Calculated properties

At the r2SCAN level, ZrHfB4 [P6/mmm] (1/1 superlattice) shows a density of states within about 0.4 eV of the Fermi level of 0.097 states/eV per atom, a shear modulus (Hill average) of 246.1 GPa, a Young's modulus (Hill average) of 555.6 GPa, an elastic constant C11 of 600.1 GPa, an elastic constant C12 of 59.07 GPa and an elastic constant C13 of 120.6 GPa. In experiments on ZrHfB4 (alloy, P6/mmm), the Young's modulus is 528.2 GPa (98% dense, micro-indentation).

At the PBEsol level, TiCoPtAl [Pmma] shows a volume of 14 Å³/atom.

At the r2SCAN level, HfTiNb4 [C2/m] (2 + 2 superlattice) shows a mean distance from Ti to its 14 nearest neighbours of 3.054 Å and a mean distance from Hf to its 14 nearest neighbours of 3.128 Å.

At the PBEsol level, Fe6AlGa [Pmmm] (3 + 3 superlattice) shows an energy of formation of -0.2 eV/atom.

According to LDA, PtNiGe4 [P2_12_12] (2/2 superlattice) has a calculated band gap of 0.0 eV.

At the PET-OMat-S (machine-learned potential) level, GaWNb [I4mm] shows an energy of formation of 0.0 eV/atom.

At the HSE06 level, BiAuSr [P6_3mc] (remark: doubtful: it includes the strain energy of another functional's geometry) shows an energy of formation of -0.8 eV/atom.

At the BEEF-vdW level, Li4Ni [I4/mmm] (remark: doubtful: it includes the strain energy of another functional's geometry) shows an energy of formation of 0.0 eV/atom.

At the TPSS level, Ru2Ni4Al2C [P4/mmm] shows a reflectance at 589 nm of 57.46 %, a refractive index at 589 nm of 2.637, an extinction coefficient at 589 nm of 3.401, a refractive index at 193 nm of 2.135 and an extinction coefficient at 193 nm of 1.941.

According to r2SCAN, L11 CuPt [R-3m] has a volume of 14 Å³/atom.

At the PBEsol level, InAgS2 [R-3m] shows an energy of formation of -0.4 eV/atom.

According to PET-OMat-S (machine-learned potential), RhHf [Pm-3m] has an energy of formation of -0.8 eV/atom. Experimentally, it has a formation enthalpy of -191.6 kJ/mol (experimental value quoted from Topor and Kleppa).